Calculated properties

LaCoGe (I41md, #109) by HISS (remark: doubtful: it relaxed to a cell whose proportions differ from the given one's by over 8%) → average volume per atom 21.3 Å3/atom; vs measured: LaCoGe (P4/nmm): volume = 20.60 Å³/atom (diffraction)
B5AlP5As (P3m1, #156), +3% uniaxial strain parallel to [11-20] by PBEsol → average volume per atom 13.4 Å3/atom
chromium sulfide chloride (P3m1, #156), under an applied pressure of 2 GPa by r2SCAN+rVV10 → average volume per atom 18.6 Å3/atom
Co2WSi3 (P-4m2, #115), biaxial ε_∥ = +1.6%, (001) plane by r2SCAN → average volume per atom 13.7 Å3/atom
Fe4MnPd3 (P4/mmm, #123) by PET-OMat-S (machine-learned potential) → average volume per atom 12.7 Å3/atom
Sr2SI2 (P-3m1, #164) by r2SCAN+D3(BJ) → average volume per atom 37.1 Å3/atom
HfTiTe4 (P-1) by r2SCAN+D3(BJ) → average volume per atom 28.9 Å3/atom
Ti2MnIr2PdGa2 (P-4m2, #115) by r2SCAN → average volume per atom 14.0 Å3/atom
HgAl2Te4 (P-42m) by PET-OMAD-S (machine-learned potential) → average volume per atom 31.6 Å3/atom
2H-ScCuO2 (P63/mmc) by CHGNet 0.3.0+D3(BJ) (machine-learned potential) → average volume per atom 12.7 Å3/atom; vs measured: volume = 12.78 Å³/atom (200 K, diffraction)
ZrMo2SiC4 (P3m1, #156) by MACE-MPA-0 (machine-learned potential) → average volume per atom 12.9 Å3/atom
Cs6BiSbS6 (R3m, #160) by PBEsol → average volume per atom 36.6 Å3/atom